Crystal	Space group	System	experimental value	Theory	Remark	Calculated electronic band gap [eV]
monoclinic Ca2Cu4Te3Se	No. 8	-	-	M11-L	-	1.7
tetragonal CsSrH2F	No. 123	+3% biaxial strain parallel to (001), zero out-of-plane strain	-	MN15	-	5.2
AgAlB4	P6/mmm	-	-	HSE	-	0.0
Ga6NP5	Pmm2	-	-	B3PW91	-	1.4
polar orthorhombic ZrO2	-	strained +2.4% in shear between [001] and [010]	ZrO2 (phase not stated): band gap = 5.8 eV (gate oxide)	HSE	-	5.5
Rb2PdH6	Fm-3m	+1.6% uniaxial strain along [110], other dimensions held	-	HSE	-	4.5
tetragonal NaLiRaSnSe4	No. 82	+2.4% strain applied along the [001] axis	-	DD-PBE0	-	3.2
monoclinic In4BAs2PSb2	No. 8	-1.6% (001) biaxial strain	-	HSE12s+SOC	-	0.4
orthorhombic Ba2Cu3S5	No. 65	+3% (001) biaxial strain	-	HISS	doubtful: it relaxed to a cell whose proportions differ from the given one's by over 8%	0.0
hexagonal VP	No. 194	wurtzite-type initial configuration	-	PBEsol+DMFT	-	0.0
CuInSiS4	I-4	-	-	DFT-LDA	-	1.3
orthorhombic Sr2PbO4	No. 64	-	Sr2PbO4 (Pbam): optical gap = 1.75 eV (roughly, at room temperature, by diffuse reflectance, on a powder)	B3LYP	-	3.0
double perovskite Ba2LuSbO6	-	-	-	HSE	-	5.4
CsCl3	R-3m	on the lattice of CsBr3	-	vdW-DF3-opt1	-	2.4
hexagonal PtZnAg2	No. 187	cell parameters taken from PtAuAg2	-	HSE	-	0.0
tetragonal Cd4ZnS5	No. 119	-	-	MS1	-	1.7
tetragonal LuAgO	No. 129	-	-	r²SCAN	-	0.0
monoclinic MgZnSeS	No. 9	-	-	DD-RSH-CAM	-	4.1
cubic VRu2Cd	No. 225	external pressure of 10 GPa	-	DFT-LDA	-	0.0
chalcopyrite MgSiAs2	I-42d	+3% biaxial strain in the (001) plane	unstrained MgSiAs2 (I-42d): band gap = 1.83 eV	HSE	-	1.6
Mg3ZnO	Pm-3m	-	-	GGA-PBEsol	-	0.0
orthorhombic Al5PAsSb3	No. 44	external pressure of 1 GPa	-	HSE	-	1.5
MgYScNi2	I-4m2	-	-	HISS	-	0.0
Cd2Pb2SnS5	R3m	-	-	HISS	-	1.4
TiGeO4	Cmmm	on the lattice of HfGeO4	-	HSE	-	2.6
triclinic NaBr3	No. 2	-	-	HSE	-	3.0
tetragonal YRu2GeSi	No. 107	-	-	HSE12+SOC	-	0.0
tetragonal BeMgZn2S4	No. 111	-1.5% (100) biaxial strain	-	HSE	-	4.1
trigonal Zn3S2Te	No. 156	-0.5% (0001) biaxial strain	-	GLLB-SC	-	0.8
orthorhombic Ca6PtAg	No. 38	+2.25% strain applied along the [010] axis	-	HSE	-	0.0
orthorhombic BaNiO2	No. 63	-	-	TPSSh	-	1.8
cubic Be5Pt	No. 216	-	-	HSE12	-	0.4